First-principles data

[PET-OMAD-S (machine-learned potential)] Y2Ga4ScAlN8 [Amm2]: volume = 13.0 Å³/atom
[SevenNet-l3i5+D3(BJ) (machine-learned potential)] InSbTe3 [Cmc21]: volume = 31.6 Å³/atom
[PBEsol] Ga4AlN2As3 [R3m]: volume = 17.6 Å³/atom
[HSE06] YSb2 [P4/nmm]: volume = 27.3 Å³/atom
[r2SCAN] Cd3ZnS2Te2 [R3m]: volume = 28.5 Å³/atom
[rev-vdW-DF2] beta-PbO [Pbcm]: volume = 19.7 Å³/atom; vs experiment: volume 19.08 Å³/atom (diffraction)
[MACE-MPA-0 (machine-learned potential)] La2In2Ge [Cmcm]: volume = 29.0 Å³/atom
[PET-OMat-S (machine-learned potential)] CoNi2 [C2/m]: volume = 10.8 Å³/atom
[PBEsol] BaCo2Si [P63/mmc], (0001) in-plane biaxial strain of -1.2%: volume = 19.0 Å³/atom
[r2SCAN] SnGeSi8 [Imm2], uniaxial strain ε = +1% along [001]: volume = 21.7 Å³/atom
[HSE06] FeRuN4 [P21212]: volume = 8.2 Å³/atom
[r2SCAN] HfTiMo2O10 [P-1]: volume = 15.3 Å³/atom
[PBEsol] YFe3B4O12 [R32], P = 16 GPa: volume = 9.1 Å³/atom
[r²SCAN+rVV10] V4WC4P [R-3m]: volume = 10.1 Å³/atom
[r2SCAN] InSbSe2 [C2/c]: volume = 27.6 Å³/atom
[MS-B86bl] orthorhombic tridymite (SiO2) [C2221], uniaxial strain ε = -2% along [100]: volume = 15.6 Å³/atom; vs experiment: unstrained SiO2 (C2221): volume 15.08 Å³/atom (diffraction)
[MACE-MPA-0 (machine-learned potential)] Sr4Li3AgTe4F4 [I-42m], uniaxial strain ε = -2% along [110]: volume = 22.6 Å³/atom
[PBEsol] Cr2Ni3Ir3 [Fmmm]: volume = 12.2 Å³/atom
[PBEsol] BaCuZn3 [Pm-3m]: volume = 21.3 Å³/atom
[r2SCAN] W2Co3Ag3 [Amm2], P = 5 GPa: volume = 14.0 Å³/atom
[r2SCAN] Nb2CoAl3 [R-3m]: volume = 14.7 Å³/atom
[r2SCAN] Hf3TaSiGe [Aem2]: volume = 18.1 Å³/atom
[optB88-vdW] Ti2Se3 [R-3m], uniaxial strain ε = +1% along [11-20]: volume = 21.1 Å³/atom
[r²SCAN+rVV10] WCu7 [Fm-3m]: volume = 12.1 Å³/atom
[PBEsol] BaAgGa6 [P4/mmm]: volume = 20.5 Å³/atom
[PET-OMat-S (machine-learned potential)] SnTe2 [Pa-3], -3% biaxial strain in the (111) plane: volume = 36.3 Å³/atom
[HSE06+D3] HfTiSnS6 [R-3], uniaxial strain ε = +0.75% along [11-20]: volume = 22.2 Å³/atom
[PET-MAD-S 1.6 (machine-learned potential)] ScYAl2N4 [Cmmm], P = 6 GPa: volume = 10.7 Å³/atom
[r2SCAN] Ce2CuO4 [I4/mmm]: volume = 13.4 Å³/atom
[r2SCAN] Mn2N [Pnnm], (001) in-plane biaxial strain of +1%: volume = 10.2 Å³/atom
[rev-vdW-DF2] ZrPt3Se5Te3 [P3m1]: volume = 23.2 Å³/atom
[PBEsol] CaLi4Sb2 [R-3m]: volume = 21.2 Å³/atom